Simulation summary

Crystal	Symmetry	Case	Method	Atomic volume [A^3/atom]	measured
Pt2MnGa	Fm-3m, #225	-	GGA-PBEsol	15	-
Mo2SbS2	P21/m, #11	under biaxial strain of -3% in the (001) plane	CHGNet 0.3.0 (machine-learned potential)	19	unstrained Mo2SbS2 (P21/m): volume = 18.68 Å³/atom (diffraction)
AuCuSn8	C222, #21	-	GGA-PBEsol	24	-
MgNb2Se6	P42/mnm, #136	-	GGA-PBE	25	-
CuBrI	P-4m2, #115	-	LDA	26	-
SrPbAsI	Pmm2, #25	at 2 GPa	PET-OMAD-S (machine-learned potential)	41	-
α-Ti3C2Si	-	-	r²SCAN	12	volume = 12.06 Å³/atom (diffraction)
Sc5AlN6	C2/m, #12	-	MACE-MPA-0 (machine-learned potential)	11	-